Ca₃CdO₄ (Pm3̄m, No. 221)
functional: LAK
calculated band gap: 2.2 eV

w-AlN, [11̄00] axis strained uniaxially by -1.2%
functional: GW (G0W0 from PBE)
calculated band gap: 5.9 eV
measured: unstrained AlN (hexagonal, P63mc): band gap 5.9 eV (293 K)

KNO3 (R3m)
functional: GW (G0W0 from PBE)
calculated band gap: 7.2 eV

BN (F4̄3m, No. 216), under biaxial strain of +0.5% in the (001) plane
functional: PBEsol+D3(BJ)
calculated band gap: 4.3 eV
measured: unstrained BN (cubic, F-43m): band gap 6.1 eV

c-BAs
functional: PBEsol
calculated band gap: 1.1 eV
measured: band gap 1.81 eV (cubic)

LaRh₃B₂ (P6/mmm, No. 191)
functional: PBE
calculated band gap: 0.0 eV
measured: band gap 0 eV (CaCu5 type, a metal, no gap)

Al₂BAs₃ (I4̄m2, No. 119)
functional: HSE06@PBE
calculated band gap: 1.5 eV

B3 AlSb, [001] axis strained uniaxially by -1.5%
functional: GW (G0W0 from PBE)
calculated band gap: 1.5 eV
measured: unstrained AlSb (F-43m): band gap 1.63 eV (300 K, bulk)

cubic CsO₄Cl (F4̄3m, No. 216)
functional: HSE06@PBE
calculated band gap: 7.5 eV

ScAgSe₂ (P3̄m1, No. 164)
functional: B3LYP
calculated band gap: 1.7 eV

LaSi₂Ge₂ (P3̄m1, No. 164)
functional: PBE+D3(BJ)
calculated band gap: 0.0 eV

antifluorite Mg₂Pb
functional: TPSS
calculated band gap: 0.0 eV

rock-salt MgSe
functional: AM05
calculated band gap: 1.8 eV
measured: MgSe (zinc blende, F-43m): band gap 4.05 eV (300 K)

YCdGe (P6₃/mmc, No. 194)
functional: r2SCAN
calculated band gap: 0.0 eV

rock-salt SrSe
functional: GW (G0W0 from PBE)
calculated band gap: 3.5 eV
measured: band gap 3.81 eV (NaCl structure, 2 K, indirect, X-Gamma)

Na₂Te (Fm3̄m, No. 225), -3% [001] uniaxial strain, lateral dimensions fixed
functional: GW (G0W0 from PBE)
calculated band gap: 3.5 eV

LaCuSe2 (R-3m)
functional: HSE06
calculated band gap: 3.0 eV

fluorite-type SrCl₂, under biaxial strain of +1% in the (001) plane
functional: HSE06@PBE
calculated band gap: 6.6 eV
measured: unstrained SrCl2 (Fm-3m): band gap 7.5 eV

C54 TiSi2 (Fddd), +1.5% uniaxial strain along [010]
functional: WC
calculated band gap: 0.0 eV
measured: unstrained TiSi2 (face-centred orthorhombic, Fddd): band gap 0 eV (a metal, no gap)

orthorhombic SiS2 (Ibam), +3.6% uniaxial strain along [100]
functional: LDA
calculated band gap: 2.4 eV

CdPb2S2Se (I4/mmm), on the lattice of MgPb2S2Se
functional: PBE
calculated band gap: 0.0 eV

YAlN₂ (P3m1, No. 156)
functional: HSE06
calculated band gap: 2.9 eV

hexagonal WC (P-6m2), -1.2% uniaxial strain along [0001]
functional: r2SCAN
calculated band gap: 0.0 eV
measured: unstrained WC (P-6m2): band gap 0 eV (a metal, no gap)

B1 BaTe, +2% biaxial strain parallel to (001), zero out-of-plane strain
functional: HSEsol
calculated band gap: 2.2 eV

InAlN2 (R-3m)
functional: PBEsol
calculated band gap: 2.0 eV
measured: Al0.5In0.5N (alloy, wurtzite, P63mc): optical gap 2.56 eV (film, sputtered on sapphire, degenerate n-type 10^20-10^21 cm-3, Burstein-Moss shifted)

HfTaCN (P4/mmm)
functional: PBEsol
calculated band gap: 0.0 eV

KLiSe (P4/nmm), on the lattice of KLiTe
functional: HSE06
calculated band gap: 2.8 eV

rock-salt AgBr (Fm-3m)
functional: HSE06
calculated band gap: 1.8 eV
measured: band gap 2.5 eV (powder, UV-vis diffuse reflectance)

YAl₂ (Fd3̄m, No. 227)
functional: LAK
calculated band gap: 0.0 eV
measured: band gap 0 eV (a metal, no gap)

ilmenite-type MgSiO₃
functional: HSE06@PBE
calculated band gap: 8.0 eV
measured: MgSiO3 (enstatite, Pbca): band gap 8.8 eV (300 K, normal-incidence specular reflectance)

rhombohedral NaN₃
functional: GW (G0W0 from PBEsol)
calculated band gap: 7.5 eV

ferroelectric LiNbO3 (R3c)
functional: HSEsol
calculated band gap: 5.0 eV
measured: optical gap 3.8 eV (single crystal, approximate, absorption edge at 330 nm)